Simulation summary

Within MS-B86bl, CoBa4 (Pm-3m) is found to have an E_f of 0.31 eV per atom.
SnSb2Te4 (R-3m) was studied in TPSS, where its calculated direct gap E_g,dir equals 0.277 eV.
Within r2SCAN+SOC, RhRuHf6 (I4/mmm) is found to have a V/N of 19.5 A^3/atom.
Within OFR2, Ti4CrMoNi2 (P4/mmm) is found to have a calculated VBM–CBM gap of 0.00 eV.
orthoenstatite-type magnesium metagermanate (ε_biax = -0.75% in the (001) plane) was studied in r2SCAN+D3(BJ)-ATM, where its V/N equals 11.1 A^3/atom. In the lab, unstrained MgGeO3 (C2/c) shows a volume of 10.88 Å³/atom (293 K, diffraction).
C20H12N4S4 (C2/c) was studied in rVV10 (remark: doubtful: the cell isn't fully relaxed), where its V/N equals 10.9 A^3/atom. As measured, it has a volume of 11.37 Å³/atom (293 K, diffraction).
Within PBEsol+SOC, C4H24Cl2N8NiO8S4 (P-1) is found to have a magnetic moment per atom of 0.04 μB/atom.
Hg3Zn3Se4Te2 (Cm) was studied in r2SCAN, where its E_f equals -0.44 eV per atom.
Within OFR2, Ag2BeF4 (I-42m) is found to have a strong-absorption onset (α = 10 μm⁻¹) of 4.451 eV, a reflectivity at 589 nm of 7.704 %, a RI at 589 nm of 1.768, an imaginary part of the refractive index at 589 nm of 0.009, a RI at 193 nm of 1.691 and an imaginary part of the refractive index at 193 nm of 0.633.
C2N2S2Se (Pnma) (external pressure of 0.5 GPa) was studied in HSE06+D3(BJ), where its V/N equals 18.4 A^3/atom. Experimentally, C2N2S2Se (Pnma) at ambient pressure has a volume of 20.37 Å³/atom (diffraction).
Ti6TeS (Pm) was studied in r2SCAN, where its mean density of states in a window of roughly ±0.4 eV centred on E_F equals 0.806 states/eV per atom and its E − E(Amm2 order, 0% unlike pairs) equals 0.343 meV per atom.
tin disulfide (SnS2) (R-3m) (+1.2% [1-100] uniaxial strain) was studied in HSE06+D3, where its V/N equals 23.8 A^3/atom.
beta-GaS (P63/mmc) (+6.75% shear strain between [11-20] and [1-100]) was studied in HSE06+D3, where its calculated direct gap E_g,dir equals 2.747 eV, its harmonic mean of the directional hole effective masses equals 0.541 m₀, its energy relative to the unstrained structure equals 13.92 meV per atom and its shear stress equals 3.011 GPa. In the lab, unstrained GaS (P63/mmc) shows a smallest direct gap of 2.92 eV (modulated reflectance at room temperature).
Within HSE06, HgBe4S3Se2 (Imm2) is found to have a calculated VBM–CBM gap of 2.87 eV.
GaAlS2Te (Imm2) was studied in PBEsol, where its energy relative to the ordered Pmm2 structure equals 0.178 meV per atom.
ZrBa2O2Se2 (I4/mmm) was studied in SevenNet-0 (machine-learned potential), where its K_0 equals 57 GPa.